When tetragonal magnesium difluoride is calculated with LAK, the average volume per atom is 10.8 Å3/atom. Experiment gives MgF2 (P42/mnm) a volume of 10.88 Å³/atom (diffraction). When B19 TiPd (Pmma) is calculated with MACE-MPA-0 (a learned potential that was trained on PBE), at its own relaxed structure and not DFT's, the average volume per atom is 15.6 Å3/atom. Measurements on TiPd (Pm-3m) find a volume of 16.08 Å³/atom (diffraction). When Mn$_{2}$ZnAs$_{2}$ (P$\bar{3}$m1) is calculated with r2SCAN+D4, the average volume per atom is 19.5 Å3/atom. Experimentally, it has a volume of 19.13 Å³/atom (diffraction). We ran optB88-vdW on LiCa3OsO6 (R-3c) and found that its average volume per atom is 12.1 Å3/atom. When it is measured, the volume is 12.17 Å³/atom (290 K, diffraction). When terbium orthoferrite (TbFeO$_{3}$) (Pnma) is calculated with revPBE, the average volume per atom is 11.8 Å3/atom. Experimentally, it has a volume of 11.39 Å³/atom (diffraction). When tetraboron carbide (B$_{4}$C) (Cm) is calculated with SCAN, the average volume per atom is 7.2 Å3/atom. We ran rev-vdW-DF2 on cerium tritelluride (CeTe$_{3}$) (Cmcm) and found that its average volume per atom is 30.9 Å3/atom. In experiments on CeTe3 (Ama2), the volume is 31.13 Å³/atom (diffraction). We ran vdW-DF3-opt2 on CaSnO3 (Pnma) and found that its average volume per atom is 12.5 Å3/atom. When CaSnO3 (Pnma) is measured, the volume is 12.42 Å³/atom (diffraction). When vanadium aluminium carbide MAX phase (P6$_{3}$/mmc) is calculated with revPBE+D3, the average volume per atom is 11.3 Å3/atom. When barium diazide (Ba(N$_{3}$)$_{2}$) (P2$_{1}$/m) is calculated with HSE06 hybrid DFT, the average volume per atom is 16.5 Å3/atom. We ran HSE06 hybrid DFT on γ′-Ni3Al (Pm-3m) and found that its average volume per atom is 11.1 Å3/atom. When dicesium chromate (Cs$_{2}$CrO$_{4}$) (Pnma) is calculated with r2SCANh, the average volume per atom is 21.2 Å3/atom. As measured, it has a volume of 20.71 Å³/atom (diffraction). When cobalt gallate (CoGa$_{2}$O$_{4}$) (Imma) is calculated with PBE+U, the average volume per atom is 10.7 Å3/atom. We ran HSE06+D3 on K2Mg(CO3)2 (R-3m) and found that its average volume per atom is 11.7 Å3/atom. We ran HSE06 hybrid DFT on 2H-tungsten(IV) selenide and found that its average volume per atom is 23.0 Å3/atom. Experimentally, it has a volume of 20.26 Å³/atom (diffraction). When 1T-iron diiodide is calculated with r2SCAN+U+rVV10, the average volume per atom is 32.3 Å3/atom. When monoclinic B₁₂H₁₀O₂₄Zn (P2₁/c) is calculated with RPBE, the average volume per atom is 9.8 Å3/atom. In experiments on it, the volume is 8.94 Å³/atom (296 K, diffraction). We ran r2SCAN+rVV10 on Li$_{2}$In$_{2}$SiSe$_{6}$ (Cc) and found that its average volume per atom is 25.2 Å3/atom. As measured, it has a volume of 25.07 Å³/atom (296 K, diffraction). We ran rev-vdW-DF2 on potassium metaborate (KBO$_{2}$) (R$\bar{3}$c) and found that its average volume per atom is 14.1 Å3/atom. When KBO2 (R-3c) is measured, the volume is 14.37 Å³/atom (diffraction). When CrB-type nickel monoboride is calculated with r2SCAN+D3, the average volume per atom is 7.8 Å3/atom. Measurements on it find a volume of 8.02 Å³/atom (diffraction). When Heusler Rh2MnGe (Fm-3m) is calculated with MS2, the average volume per atom is 13.6 Å3/atom. We ran r2SCAN meta-GGA on ilmenite-type sodium metabismuthate and found that its average volume per atom is 14.4 Å3/atom. As measured, it has a volume of 14.31 Å³/atom (diffraction). We ran r2SCAN meta-GGA on C15 LaRh$_{2}$ and found that its average volume per atom is 18.7 Å3/atom. In experiments on it, the volume is 18.49 Å³/atom (diffraction). We ran revTPSS on Pd2HfIn (Fm-3m) and found that its average volume per atom is 17.2 Å3/atom.